Calculated properties

r²SCAN+rVV10 gives triclinic O7 Pb2 Rb4 Ti3 [P-1, no. 2] (spin-paired calculation) a formation enthalpy of -2.36 eV per atom.
DFT (PBE) gives DyPd2Ga [Pnma] a modulus of elasticity in shear of 32.3 GPa and a Young's modulus of 88 GPa.
r2SCAN meta-GGA predicts that orthorhombic As1 Li1 Ni1 O4 [Imma, no. 74] has a magnetic moment of 0.00 μB per atom.
DFT (PBE) predicts that rhombohedral Br1 Ga2 La2 [R-3m, no. 166] has a theoretical density of 6.19 g/cc, an energy relative to competing phases of 5 meV/atom, a crystal binding energy relative to isolated atoms of 4.06 eV per atom and a density of states at the Fermi level of 0.41 per eV per atom.
DFT (PBE) predicts that hexagonal Cu1 P1 Sr1 [P63/mmc, no. 194] has a magnetic moment of 0.00 μB per atom.
r2SCAN meta-GGA gives rhombohedral Au1 In1 Pb1 [R-3m, no. 166] an atomic volume of 26.1 Å^3/atom.
r2SCAN meta-GGA predicts that orthorhombic Mn2 Na1 O6 Sc1 [Pmmn, no. 59] has an atomic volume of 9.7 Å^3/atom.
r²SCAN+rVV10 gives hexagonal As1 Ni1 Ti1 [P-62m, no. 189] a theoretical density of 7.40 g/cc, an energy relative to competing phases of 23 meV/atom, a crystal binding energy relative to isolated atoms of 5.12 eV per atom and a density of states at the Fermi level of 0.18 per eV per atom.
r2SCAN meta-GGA predicts that MgNi11 [C2/m] has a formation enthalpy of 0.00 eV per atom.
PBE0 predicts that tetragonal La2 O7 Sc2 Sr1 [I4/mmm, no. 139] has a theoretical direct band gap of 5.84 eV, a theoretical density of 5.55 g/cc and an energy relative to competing phases of 44 meV/atom.
r2SCAN meta-GGA predicts that tetragonal Ga1 Ge1 Ir1 [P4/nmm, no. 129] (spin-paired calculation) has an atomic volume of 16.2 Å^3/atom.
an optimally tuned hybrid predicts that monoclinic (NH4)2B4O7·H2O [Cc, no. 9] has a theoretical energy gap of 8.00 eV.
r2SCAN meta-GGA gives ZnCrSe2 [P3m1] a magnetic moment of 1.00 μB per atom.
r²SCAN+D4 predicts that orthorhombic As1 Cl5 [Pmmn, no. 59] has an atomic volume of 28.6 Å^3/atom.
HSE06 hybrid DFT gives rhombohedral Cr1 Mo1 Na2 S4 [R-3m, no. 166] a theoretical energy gap of 1.67 eV.
r2SCAN meta-GGA predicts that monoclinic Mn2 Ni1 O6 Y1 [Pc, no. 7] has a max. atomic moment of 3.19 μ_B and an energy change from FM to the most stable non-FM ordering of -49 meV per magnetic atom.
r2SCAN meta-GGA predicts that TiNiGe [P63mc] has an atomic volume of 14.2 Å^3/atom.
r2SCAN meta-GGA gives monoclinic B1 Re3 [C2/m, no. 12] a bulk modulus B0 of 382 GPa. In the lab, B1 Re3 (Cmcm) shows a bulk modulus of 409 GPa (high-pressure X-ray diffraction).
DFT (PBEsol) predicts that orthorhombic Ba1 Cu1 O2 [Pnma, no. 62] has a theoretical density of 6.16 g/cc.
r²SCAN+rVV10 gives orthorhombic Ba1 Mg2 Te3 [Cmcm, no. 63] a formation enthalpy of -1.35 eV per atom.
DFT (PBEsol) predicts that triclinic Ba2 K2 O12 W3 [P1, no. 1] has a formation enthalpy of -2.48 eV per atom.
r²SCAN+rVV10 gives monoclinic Br10 Cs4 I2 Sn3 [Cm, no. 8] (spin-paired calculation) a formation enthalpy of -1.33 eV per atom.
r2SCAN meta-GGA predicts that trigonal Cl1 F2 Na1 [P3121, no. 152] has an atomic volume of 16.1 Å^3/atom.
DFT (PBE) predicts that LuCr(BO3)2 [R-3] has a max. atomic moment of 2.44 μ_B, a μ_0M_s of 0.00 T and an energy change from FM to the most stable non-FM ordering of 0.0 meV per magnetic atom.
r2SCAN meta-GGA predicts that Ba2LuPuO6 [C2/m] has a formation enthalpy of -3.38 eV per atom.
r²SCAN+U predicts that rhombohedral Fe1 Mn2 O6 Sb1 [R3, no. 146] has a formation enthalpy of -1.87 eV per atom.
r²SCAN+rVV10 gives orthorhombic Fe1 I3 Tl1 [Pnma, no. 62] an atomic volume of 33.1 Å^3/atom. In the lab, Fe1 I3 Tl1 (Pnma) shows a volume of 33.77 Å³/atom (diffraction).
DFT (PBE) predicts that CuPt-ordered GaSb0.5As0.5 [R3m, no. 160] has a theoretical energy gap of 0.00 eV. Experiment gives GaSb0.5As0.5 (alloy, F-43m) a band gap of 0.81 eV.
r2SCAN meta-GGA predicts that rhombohedral Al1 Cu6 F21 K6 [R-3, no. 148] has a theoretical energy gap of 1.00 eV.
r2SCAN meta-GGA gives orthorhombic Al1 Ni2 [Cmmm, no. 65] a theoretical energy gap of 0.00 eV.
r2SCAN meta-GGA gives Tl2LuF5 [Cmcm] a magnetic moment of 0.00 μB per atom.
r2SCAN meta-GGA predicts that monoclinic As1 B2 Bi1 O6 [P21, no. 4] has an ε_elec from r2SCAN of 2.21.